r²SCAN predicts that Ga4Al3P3Sb4 in R3m has a volume of 25.3 Å³/atom.
WC gives LuPt₂Ni in P4/mmm a net magnetic moment of 0.11 μB/atom.
Experimentally, NiWO4 (P2/c) has an optical gap of 3.0 eV (from a Tauc plot that assumes an indirect gap, at room temperature, by optical absorption, on a platelet of compacted powder). HSE06 predicts that nickel tungstate (NiWO₄) in P2/c (biaxially strained by +2% in the (010) plane) has a calculated band gap of 3.35 eV.
PBEsol predicts that epsilon-titanium monoxide (biaxially strained by -1.5% in the (0001) plane) (remark: doubtful: the average over energy may be far from the value at the Fermi level itself, and can even change the other way) has a density of states within about 0.2 eV of the Fermi level of 0.159 states/eV per atom.
OFR2 gives HfZrNb₆N₈ in Fmmm a density of states within about 0.4 eV of the Fermi level of 0.444 states/eV per atom.
MACE-MPA-0 (machine-learned potential) predicts that Ni₂CuAl₄ in R3̄m has a volume of 15.3 Å³/atom.
HSEsol predicts that FeNiCu₂ in I4̄m2 (cell parameters taken from FePtCu₂) has a density of states within about 0.2 eV of the Fermi level of 0.198 states/eV per atom, a spin polarisation near the Fermi level of 20.62 % and a largest spin moment on one atom of 3.574 μB.
HSE06 gives Ga₄Al₃As₇ in R3 (at 4 gigapascals) a volume of 21.8 Å³/atom.